Simulation summary

## InGa$_3$Te$_2$Se$_2$ in No. 156
PET-OMat-S+D3(BJ) (machine-learned potential) results
lowest optical-branch frequency at the BZ center (negative for an imaginary mode): 18.12 cm^-1

## CrTiHfN$_3$ in No. 44, +2% biaxial strain in the (001) plane, other dimensions held
DFT (PBEsol) results
magnetization M: 0.35 μB per atom

## ZrSi$_4$GeN$_8$ in No. 82, +1.6% biaxial strain in the (001) plane
DFT (PBE) results
calculated energy band gap: 2.10 eV

## spinel ZnIn$_2$O$_4$ in No. 227
r2SCAN+D4 results
lowest optical-branch frequency at the BZ center (negative for an imaginary mode): 79.30 cm^-1

## ordered Sn$_{0.5}$Si$_{0.5}$C in No. 25
rev-vdW-DF2 results
atomic volume: 14.9 Å^3/atom

## In5Al3N8 in P3m1
r2SCAN meta-GGA results
D$_{calc}$: 5.847 g/cm^3
mean nearest-neighbour distance: 2.000 Å
unit cell dimension a: 3.370 Å
c lattice constant: 22.15 Å
average distance from the In site to its 4 nearest neighbors: 2.128 Å

## Bi$_2$Te$_3$ in No. 166, +1% biaxial strain in the (0001) plane
GFN1-xTB (tight binding) results
energy relative to the unstrained structure: 0.819 meV/atom
half-trace of the in-plane stress tensor (compression negative): 0.423 GPa

## HfZrSi$_2$O$_8$ in No. 6
r2SCAN meta-GGA results
remark: doubtful
orientationally averaged effective hole mass (harmonic average): 3.163 mₑ

## Ti$_2$TaNbW$_4$ in No. 10, +1.5% uniaxial strain along [100]
DFT (PBEsol) results
density of states within about 0.2 eV of the Fermi energy: 1.126 states/eV per atom
energy relative to the unstrained structure: 2.025 meV/atom
stress along the uniaxial loading direction (positive for tension): 2.920 GPa

## Na$_2$HCl in No. 166
DFT-LDA results
Θ$_D$ (elastic): 355.8 K

## MgZrO3 in P4mm
PBE+D3(BJ) results
atomic volume: 14.3 Å^3/atom

## rocksalt CuO
DFT (PBEsol) results
density of states within about 0.4 eV of the Fermi energy: 0.755 states/eV per atom

## ordered Hf$_{0.25}$Zr$_{0.75}$Se$_2$ in No. 164, +1.5% biaxial strain in the (0001) plane
GFN1-xTB (tight binding) results
remark: doubtful: it relaxed to a cell whose proportions differ from the given one's by over 8%
calculated energy band gap: 0.00 eV

## PtSSe, two-dimensional crystal, on the lattice of SnSSe
r2SCAN meta-GGA results
mean nearest-neighbour distance: 2.473 Å
z$_{max}$ − z$_{min}$ of the atomic positions: 2.420 Å
average distance from the Pt site to its 6 nearest neighbors: 2.483 Å

## RbVF3 in Pm-3m
DFT (PBE) results
bulk modulus B$_0$: 68 GPa

## ordered W$_{0.5}$Mo$_{0.5}$Te$_2$, two-dimensional crystal
DFT (PBE) results
average electron effective mass: 0.42 mₑ

## BaAl$_4$ in No. 139, at 4 GPa
PBE+D3(BJ) results
density of states within about 0.2 eV of the Fermi energy: 0.229 states/eV per atom

## CoCuAl$_2$ in No. 123
DFT (PBEsol) results
atomic volume: 12.1 Å^3/atom

## NaTi$_2$O$_3$ in No. 164, -3.6% uniaxial strain along [11-20], other dimensions held
MACE-MPA-0 (machine-learned potential) results
energy relative to the unstrained structure: 9.282 meV/atom
stress along the uniaxial loading direction (positive for tension): -7.971 GPa

## BaSr$_2$Ni$_6$O$_{12}$ in No. 174
PBE+U results
atomic volume: 11.4 Å^3/atom

## As$_5$SbSe$_4$Te$_5$ in No. 8
DFT-LDA results
average distance from the As site to its 6 nearest neighbors: 2.799 Å

## BaF$_2$ in No. 225, on the lattice of SrF2
DFT (PBEsol) results
average high-frequency dielectric constant: 2.638
mean long-wavelength refractive index: 1.624
birefringence Δn (n$_e$ − n$_o$): 0.000
lab value: unstrained BaF2 (cubic, Fm-3m): refractive index 1.4744 (single crystal, at 589 nm, 298 K); unstrained BaF2 (fluorite, Fm-3m): electronic permittivity 2.17 (298 K)

## V$_2$SSe$_2$ in No. 164, at 2 GPa
DFT-LDA results
remark: doubtful: the run may have ended in a false, metastable or unconverged electronic or spin state
density of states within about 0.2 eV of the Fermi energy: 1.238 states/eV per atom
degree of spin polarisation around E$_F$: -0.54 %
largest on-site spin moment: 0.619 μ_B

## ordered Cd$_{0.5}$Zn$_{0.5}$Te in No. 156
DFT (PBEsol) results
average electron effective mass: 0.07 mₑ

## ordered Sc$_{0.5}$Al$_{0.5}$N in No. 160
DFT (PBE) results
remark: without LO-TO splitting
highest optical phonon frequency at Γ: 674 cm^-1

## MoTe$_2$, two-dimensional crystal, +0.75% uniaxial strain in its plane, at right angles to a shortest lattice vector
DFT (PBE) results
density of states within about 0.2 eV of the Fermi energy: 0.243 states/eV per atom
energy relative to the unstrained structure: 0.423 meV/atom
uniaxial membrane stress (negative in compression): 0.372 N/m

## rocksalt AlAs in No. 225
r2SCAN meta-GGA results
atomic volume: 18.3 Å^3/atom
lab value: AlAs (F-43m): volume 22.67 Å³/atom (diffraction)

## ZnO, sheet
HSE06 hybrid DFT results
conduction band minimum below the vacuum level: 2.66 eV

## Cu$_3$NbSe$_2$S$_2$ in No. 35, +1% biaxial strain in the (001) plane
DFT (PBE) results
average electron effective mass: 1.13 mₑ

## LaLuTa$_2$O$_8$ in No. 5
MACE-MPA-0+D3(BJ) (machine-learned potential) results
ΔH$_f$: -3.47 eV/atom

## hcp Co in P63/mmc
DFT (PBEsol) results
remark: without LO-TO splitting
highest optical phonon frequency at Γ: 267 cm^-1

## PtGe4Se2Te3 in Cm
PW91 results
remark: doubtful: it includes the strain energy of another functional's geometry
ΔH$_f$: -0.09 eV/atom